Simulation summary

According to MS2, Zr$_2$IrNiGe$_4$ in Pm has a calculated electronic band gap of 0.00 eV.
At the Hartree-Fock level, ScVO3 in Pnma (+1% uniaxial strain along [010], other dimensions held) shows a calculated electronic band gap of 14.75 eV.
According to r2SCAN, Cs2PtI6 in Fm-3m (+0.75% biaxial strain in the (111) plane) has a calculated electronic band gap of 0.76 eV. As measured, unstrained Cs2PtI6 (Fm-3m) has a band gap of 1.3 eV (powder, experimental gap).
At the LDA level, SrPd2ZnAl in I-4m2 shows a calculated electronic band gap of 0.00 eV.
According to HSE06, Li$_5$PTe in P4/mmm has a calculated electronic band gap of 1.76 eV.
At the evGW0@r²SCAN level, CTe2 in P42/mnm shows a calculated electronic band gap of 2.16 eV.
At the MS-PBEl level, Co$_5$Al in P$\bar{6}$2m (+1% biaxial strain in the (0001) plane) shows a calculated electronic band gap of 0.00 eV.
At the LDA level, Sc2FeAg in P4/mmm shows a calculated electronic band gap of 0.00 eV.